First-principles data

BaSr2MgSi2O8 (space group P-3m1) was studied in GGA-PBE (remark: without LO-TO splitting), where its highest Γ-point phonon frequency equals 968 cm⁻¹. rhombohedral ZnGeN<sub>2</sub> (space group R3m, No. 160) ((0001) biaxial strain, ε<sub>∥</sub> = +1.6%, ε<sub>⊥</sub> = 0) was studied in PW91 (remark: without LO-TO splitting), where its highest Γ-point phonon frequency equals 705 cm⁻¹. In experiments on unstrained ZnGeN2 (Pna21), the highest zone-centre phonon is 785.9 cm⁻¹ (single crystal, polarized micro-Raman). tetragonal Ta<sub>2</sub>VO<sub>6</sub> (space group P-42<sub>1</sub>m, No. 113) was studied in PET-OMat-S (machine-learned potential) (remark: without LO-TO splitting), where its highest Γ-point phonon frequency equals 845 cm⁻¹. Within GGA-PBE, orthorhombic MgPb<sub>2</sub>S<sub>2</sub>Se (space group Imm2, No. 44) (remark: doubtful; without LO-TO splitting) is found to have a highest Γ-point phonon frequency of 322 cm⁻¹. Within PBE+D3(BJ), hexagonal MoSeTe (space group P6<sub>3</sub>mc, No. 186) ((0001) in-plane biaxial strain of +1.6%) (remark: without LO-TO splitting) is found to have a highest Γ-point phonon frequency of 318 cm⁻¹. Within PET-OMAD-S (machine-learned potential), hexagonal W<sub>4</sub>MoN<sub>5</sub> (space group P-6m2, No. 187) (remark: without LO-TO splitting) is found to have a highest Γ-point phonon frequency of 503 cm⁻¹. tetragonal Ba<sub>2</sub>HfO<sub>4</sub> (space group I4/mmm, No. 139) (at a pressure of 12 GPa) was studied in optB88-vdW (remark: without LO-TO splitting), where its highest Γ-point phonon frequency equals 632 cm⁻¹. Within PET-OMat-S (machine-learned potential), C15 CaPd<sub>2</sub> (space group Fd-3m, No. 227) (remark: without LO-TO splitting) is found to have a highest Γ-point phonon frequency of 238 cm⁻¹. tetragonal AuIn<sub>2</sub>Sn<sub>2</sub> (space group I4mm, No. 107) was studied in GGA-PBEsol (remark: without LO-TO splitting), where its highest Γ-point phonon frequency equals 123 cm⁻¹. orthorhombic YScIn<sub>2</sub>N<sub>4</sub> (space group Pmmm, No. 47) (uniaxial ε_[001] = +3%, ε<sub>⊥</sub> = 0) was studied in PET-MAD-S 1.6 (machine-learned potential) (remark: without LO-TO splitting), where its highest Γ-point phonon frequency equals 556 cm⁻¹. orthorhombic ScNbSi<sub>2</sub> (space group Pmn2<sub>1</sub>, No. 31) ((010) biaxial strain, ε<sub>∥</sub> = +2.4%, ε<sub>⊥</sub> = 0) was studied in PET-MAD-S 1.6 (machine-learned potential) (remark: without LO-TO splitting), where its highest Γ-point phonon frequency equals 386 cm⁻¹. Ti3MoSi4 (space group Pmmm) (-1.5% biaxial strain in the (010) plane) was studied in PET-OMat-S (machine-learned potential) (remark: without LO-TO splitting), where its highest Γ-point phonon frequency equals 429 cm⁻¹. Within GGA-PBE, orthorhombic MgZn<sub>3</sub>O<sub>4</sub> (space group Pmm2, No. 25) ((001) biaxial strain, ε<sub>∥</sub> = +1.5%, ε<sub>⊥</sub> = 0) (remark: without LO-TO splitting) is found to have a highest Γ-point phonon frequency of 510 cm⁻¹. A sheet of FeSe was studied in PET-OMat-S (machine-learned potential) (remark: without LO-TO splitting), where its highest Γ-point phonon frequency equals 313 cm⁻¹. trigonal HgZn<sub>3</sub>Te<sub>4</sub> (space group P3m1, No. 156) was studied in Stillinger-Weber (force field) (remark: without LO-TO splitting), where its highest Γ-point phonon frequency equals 274 cm⁻¹. trigonal InGa<sub>7</sub>Se<sub>7</sub>S (space group P3m1, No. 156) was studied in SevenNet-0+D3(BJ) (machine-learned potential) (remark: without LO-TO splitting), where its highest Γ-point phonon frequency equals 297 cm⁻¹.